Compound; Space group; Case; Method; Remark; Highest-frequency Γ mode without LO–TO splitting [cm^-1]; measured
ordered Sn₀.₅Ge₀.₅Se₀.₅Te₀.₅; R3m, rhombohedral; +3% uniaxial strain along [0001]; MACE-MPA-0 (machine-learned potential); without LO-TO splitting; 174; -
CaLiAs; P6̄2m, hexagonal; -; DFT (PBE); without LO-TO splitting; 366; -
Ti3AlSi; Pm-3m; -; MACE-MPA-0 (machine-learned potential); without LO-TO splitting; 583; -
ZrSe2; P-3m1; -2% uniaxial strain along [1-100]; GFN1-xTB (tight binding); "doubtful: it relaxed to a cell whose proportions differ from the given one's by over 8%; without LO-TO splitting"; 195; -
CaH₂O₂; -; two-dimensional structure, +1.5% biaxial strain in its plane; DFT (r2SCAN); without LO-TO splitting; 3869; -
B₂AsSb; P4̄m2, tetragonal; -; DFT (PBEsol); without LO-TO splitting; 674; -
zincblende CuBr; -; +1% biaxial strain in the (111) plane; GFN1-xTB (tight binding); without LO-TO splitting; 166; unstrained CuBr (F-43m): highest zone-centre phonon 135 cm⁻¹ (77 K, inelastic neutron scattering)
TiN; -; +2% biaxial strain in the (001) plane; GFN1-xTB (tight binding); without LO-TO splitting; 327; -
Sr₂ZrLaO₆; Fm3̄m, cubic; -; MACE-MPA-0 (machine-learned potential); without LO-TO splitting; 729; -
TaRu2Al; P4/mmm; +3.6% shear strain between [100] and [001]; PET-OMat-S (machine-learned potential); without LO-TO splitting; 355; -
Na2PbSn; P63/mmc; -; PET-OMat-S (machine-learned potential); without LO-TO splitting; 163; -
PbSnO₃; Amm2, orthorhombic; +0.75% biaxial strain in the (010) plane; DFT-LDA; without LO-TO splitting; 628; -
Ga₅ScN₆; R3, rhombohedral; on the lattice of Ga5AlN6; MACE-MPA-0 (machine-learned potential); without LO-TO splitting; 677; -
Sn₂CGe; P3m1, trigonal; -; MACE-MPA-0 (machine-learned potential); without LO-TO splitting; 492; -
α-Ti; P63/mmc; +1% uniaxial strain along [1-100]; PET-OMAD-S (machine-learned potential); without LO-TO splitting; 224; -
β-InSe; P63/mmc; -1.5% biaxial strain in the (0001) plane; PBE+D3; without LO-TO splitting; 228; unstrained InSe (P63/mmc): highest zone-centre phonon 227 cm⁻¹ (micro-Raman at room temperature)
KYS₂; R3̄m, rhombohedral; -; DFT (PBEsol); without LO-TO splitting; 269; -
ordered Cd₀.₅Zn₀.₅O; P3m1, trigonal; -1.5% biaxial strain in the (0001) plane; DFT-LDA; without LO-TO splitting; 577; -
alpha-Zr; P6₃/mmc, hexagonal; -; DFT (PBE); without LO-TO splitting; 146; -
BiTe; Fm-3m; -; SCAN; without LO-TO splitting; 104; BiTe (P-3m1): highest zone-centre phonon 128 cm⁻¹ (film, Raman at room temperature)
beta-tin Ge; I4₁/amd, tetragonal; -; PET-OMAD-S (machine-learned potential); without LO-TO splitting; 172; Ge (diamond, Fd-3m): highest zone-centre phonon 300.7 cm⁻¹ (single crystal, 298 K, Raman scattering)
TiWTe₈; P422, tetragonal; -; PET-OMat-S (machine-learned potential); without LO-TO splitting; 240; -
Ni₂SO; P4/mmm, tetragonal; -; DFT (PBE); "doubtful; without LO-TO splitting"; 384; -
HfN; Fm3̄m, cubic; on the lattice of TiN; DFT (PBEsol); without LO-TO splitting; 715; -